DFT results

Q: What does HSE06 give for Ti6Ge2Pt (P-62m)?
A: The formation energy per atom is -0.67 eV atom⁻¹.

Task: estimate the HSE06 result for Ca4ZnO5 (I4) (under biaxial strain of +1.5% in the (001) plane).
Answer: cell parameter a 7.518 Å, lattice constant c 4.742 Å, density 3.788 g/cm³, mean nearest-neighbour distance 2.274 Å, shortest Zn–neighbor distance in the first coordination shell 2.068 Å and longest Zn bond length in the first coordination shell 2.293 Å

Task: estimate the MGGAC result for CrCoPt2 (P4/mmm) (under biaxial strain of +3% in the (001) plane).
Answer: mean density of states in a window of roughly ±0.2 eV centred on E_F 1.079 states/eV per atom, Fermi-surface average of v_F 2.845 10⁵ m/s, spin polarization near the Fermi level -23.82 % and maximum spin magnetic moment on a single atom 3.122 μB

Q: What does rSCAN give for TiNbMo3Al3 (Pmm2) (+4.5% shear strain between [100] and [001])?
A: The mean density of states in a window of roughly ±0.2 eV centred on E_F is 0.629 states/eV per atom.

Q: What does r2SCAN give for Mg3Al2SiO8 (Cm) (under biaxial strain of -0.5% in the (010) plane)?
A: The cell parameter a is 16.54 Å, the b-axis lattice constant is 3.026 Å, the lattice constant c is 5.518 Å, the density is 3.418 g/cm³, the mean nearest-neighbour distance is 1.837 Å and the shortest Mg–neighbor distance in the first coordination shell is 1.874 Å.

Task: estimate the PBEsol result for HgCd3Se4 (R3m).
Answer: mean atomic volume 28.4 Å3/atom

Q: What does MACE-MPA-0 (machine-learned potential) give for Ba2RuBiO6 (Fm-3m) (remark: not the ground state)?
A: The mean atomic volume is 15.9 Å3/atom.
In experiments on Ba2RuBiO6 (Cmcm), the volume is 15.85 Å³/atom (293 K, diffraction).

Task: estimate the LAK result for HgMnBr6 (C2/m).
Answer: magnetic moment per atom 0.38 μB/atom

Q: What does MACE-MPA-0 (machine-learned potential) give for InGa3BP5 (R3m) (under biaxial strain of -1.5% in the (11-20) plane)?
A: The mean atomic volume is 19.7 Å3/atom.

Task: estimate the SevenNet-0 (machine-learned potential) result for LaPd5 (F-43m).
Answer: mean atomic volume 18.4 Å3/atom
When LaPd5 (P6/mmm) is measured, the volume is 17.97 Å³/atom (diffraction).

Q: What does MACE-MPA-0 (machine-learned potential) give for Cu2ZnSnS4 (P-42c)?
A: The formation energy per atom is -0.46 eV atom⁻¹.
Experiment gives Cu2ZnSnS4 (I-4) a formation enthalpy of -467.6 kJ/mol, or -0.6058 eV/atom.

Q: What does MACE-MPA-0 (machine-learned potential) give for In2O3 (C2/m) (under biaxial strain of -1.5% in the (001) plane)?
A: The strain energy E_s is 4.645 meV/atom and the mean biaxial stress (tension positive) is -4.013 GPa.

Q: What does HSE06 give for LaCoGe (P4/nmm) (-2.25% biaxial strain in the (001) plane)?
A: The magnetic moment per atom is 0.13 μB/atom.

Q: What does PBEsol give for Mg3Lu4Ga (P4/mmm)?
A: The mean density of states in a window of roughly ±0.2 eV centred on E_F is 0.841 states/eV per atom.

Q: What does HSE06 give for CsGa5S8 (C2/m)?
A: The calculated minimum direct band gap is 2.837 eV.

Task: estimate the r2SCAN result for CrGa (Fd-3m) (on the lattice of CrAl).
Answer: maximum spin magnetic moment on a single atom 3.105 μB

Task: estimate the OFR2 result for YAlCO (P63mc).
Answer: photon energy at which the absorption coefficient reaches 10 μm⁻¹ 2.568 eV, power reflection coefficient at 589 nm 27.64 %, optical constant n at 589 nm 3.217, 589 nm extinction coefficient 0.005, optical constant n at 193 nm 2.456 and 193 nm extinction coefficient 1.174

Task: estimate the SCAN+rVV10 result for LaYFe2CGe2 (Cm).
Answer: mean density of states in a window of roughly ±0.2 eV centred on E_F 0.487 states/eV per atom

Q: What does r2SCAN give for TlSe-type InGaSe2 (I4/mcm)?
A: The cell parameter a is 8.121 Å, the lattice constant c is 6.329 Å, the density is 5.450 g/cm³, the mean nearest-neighbour distance is 2.616 Å, the shortest Se–neighbor distance in the first coordination shell is 2.433 Å and the longest Se bond length in the first coordination shell is 2.433 Å.
Measurements on it find a = 8.051, c = 6.317 Å (X-ray diffraction).

Q: What does HSE06 give for SnSb2O6 (C2/c) (under biaxial strain of -1.6% in the (001) plane)?
A: The calculated band gap is 0.45 eV.

Q: What does BLYP give for PdNi2B (Cmcm) (remark: doubtful: it includes the strain energy of another functional's geometry)?
A: The formation energy per atom is -0.08 eV atom⁻¹.

Q: What does PBEsol give for Fe3AlGe2 (P6/mmm) (FM)?
A: The mean density of states in a window of roughly ±0.4 eV centred on E_F is 0.654 states/eV per atom, the spin polarization near the Fermi level is -54.38 % and the maximum spin magnetic moment on a single atom is 1.463 μB.

Task: estimate the HSE06+D3(BJ) result for C8H5ClN4 (P-1) (at p = 3 GPa) (remark: doubtful: the cell isn't fully relaxed).
Answer: mean atomic volume 9.4 Å3/atom
Experiment gives C8H5ClN4 (P-1) at ambient pressure a volume of 11.48 Å³/atom (187 K, diffraction).

Q: What does r2SCAN give for TaCu3Al2 (P63/mmc)?
A: The formation energy per atom is -0.17 eV atom⁻¹.

Task: estimate the PET-OMAD-S (machine-learned potential) result for TiTa2SnC4 (R3m).
Answer: C44 111.1 GPa, Hill-averaged Poisson ratio 0.268, polycrystalline longitudinal elastic wave velocity v_l 6.292 km/s, isotropic aggregate V_S 3.542 km/s and Debye temperature (elastic) 523.6 K

Q: What does HSE06 give for In3GaAl2N6 (Cm) (remark: doubtful: it includes the strain energy of another functional's geometry)?
A: The total energy minus that of the Pm configuration in which 50% of pairs are unlike is 0.269 meV/atom.

Task: estimate the HISS result for HgVS2 (Pmc21) ((100)-layered antiferromagnetic order) (remark: doubtful: it includes the strain energy of another functional's geometry).
Answer: energy difference E − E_FM (reference initialized as FM) -2.33 meV per V atom

Q: What does PET-OMat-S+D3(BJ) (machine-learned potential) give for Hf2Sn3S4Se6 (P3m1) (under biaxial strain of +1.5% in the (0001) plane)?
A: The mean atomic volume is 24.4 Å3/atom.

Task: estimate the PET-OMat-S (machine-learned potential) result for Ti2AlRuN4 (P-6m2) (remark: without LO-TO splitting).
Answer: maximum zone-center phonon frequency (no LO-TO splitting) 706 cm^-1

Q: What does r2SCAN give for Mg2SiO4 (P-3m1) (-0.75% strain applied along the [1-100] axis)?
A: The cell parameter a is 5.897 Å, the lattice constant c is 4.778 Å, the density is 3.231 g/cm³, the mean nearest-neighbour distance is 1.764 Å, the shortest O–neighbor distance in the first coordination shell is 1.616 Å and the longest O bond length in the first coordination shell is 1.656 Å.
As measured, unstrained Mg2SiO4 (forsterite, Pnma) has a density of 3.22 g/cm³ (theoretical density).

Q: What does optB88-vdW give for NiSe2 (R-3m)?
A: The mean density of states in a window of roughly ±0.2 eV centred on E_F is 0.613 states/eV per atom and the Fermi-surface average of v_F is 3.575 10⁵ m/s.

Task: estimate the MACE-MPA-0 (machine-learned potential) result for CrNb3C2N2 (P3m1).
Answer: mean atomic volume 10.6 Å3/atom